Simulation summary

Task: estimate the TPSS result for YSc2N3 (space group P-3m1).
Answer: average DOS within approximately ±0.4 eV of the Fermi level 0.036 states/eV per atom

Q: What does GGA-PBE give for neutral As on the Si site (As(Si)) in TaSiAs (space group P4/nmm) (24-atom supercell, elemental reference states) (remark: doubtful: it includes the strain energy of another functional's geometry)?
A: The ΔEf is 1.03 eV.

Q: What does HSE06@PBE give for potassium chloride (space group Pm-3m)?
A: The theoretical bandgap energy is 6.86 eV.
Experimentally, KCl (rocksalt, Fm-3m) has a band gap of 8.4 eV.

Task: estimate the GGA-PBEsol result for a thin (11-20)-oriented layer of InAl2N3 (roughly 10 angstroms thick, using the ordered phase's crystallographic axes).
Answer: ionisation energy 5.28 eV

Q: What does GGA-PBE give for an Au dopant on an Ag site (Au(Ag)) in LaAgPbSb (space group P4/nmm) (1 of 8 replaced)?
A: The substitutional energy is -0.45 eV.

Task: estimate the r²SCAN+rVV10 result for a neutral Nb vacancy defect (Vac(Nb)) in ordered Na0.5Li0.5Ta0.5Nb0.5O3 (space group R3) (supercell size: 40 atoms).
Answer: total spin moment ms of the cell 5 μB and maximum local spin moment 0.639 μB

Q: What does r2SCAN meta-GGA give for a neutral Y vacancy (site 2 of 3) in LaY3O6 (space group P3m1) (30-atom cell)?
A: The total spin moment ms of the cell is 3 μB and the maximum local spin moment is 0.516 μB.

Q: What does rVV10 give for a Cl dopant on a S site (Cl(S)) (site 5 of 5) in ordered Zr0.75Ti0.25S1.25Se0.75 (space group P3m1) (x_Cl = 6.67%) (remark: doubtful)?
A: The total spin moment ms of the cell is 0.992 μB and the maximum local spin moment is 0.274 μB.

Task: estimate the GGA-PBEsol result for a thin (001)-oriented layer of calcium monosilicide (thickness: approx. 8 Å).
Answer: vacuum work function 3.50 eV

Q: What does MACE-MPA-0 (machine-learned potential) give for CuAl2-type chromium diantimonide?
A: The ΔHf is 0.16 eV/atom.

Task: estimate the optB88-vdW result for the (100) surface plane of ordered Mg0.4Cd0.4Hg0.2Te0.2Se0.8 (space group C2) (slab thickness = 9.7 Å).
Answer: electron affinity (EA) 4.85 eV

Q: What does r2SCAN meta-GGA give for SrCd2Sb2 (space group C2/m)?
A: The volume per atom is 30.8 Å³/atom.
In experiments on SrCd2Sb2 (P-3m1), the volume is 30.04 Å³/atom (diffraction).

Task: estimate the GGA-PBE result for the (111) surface of vacancy-ordered double perovskite Rb2SnBr6 (space group Fm-3m) (6.4 Å film).
Answer: E_surf 0.05 J m-2

Q: What does r²SCAN+SOC give for ordered Sn0.5Ge0.2Si0.3 (space group R3m)?
A: The average DOS within approximately ±0.4 eV of the Fermi level is 0.127 states/eV per atom.

Task: estimate the PBE+D3(BJ) result for a neutral S vacancy defect (Vac(S)) (site 2 of 3) in ordered GaSe0.25S0.75 (space group P3m1) (32-atom supercell, elemental reference states).
Answer: ΔEf 3.19 eV

Task: estimate the PET-OMAD-S (machine-learned potential) result for the (010) surface plane of RuAs4 (space group P21/c) (slab thickness = 5.1 Å).
Answer: E_surf 0.89 J m-2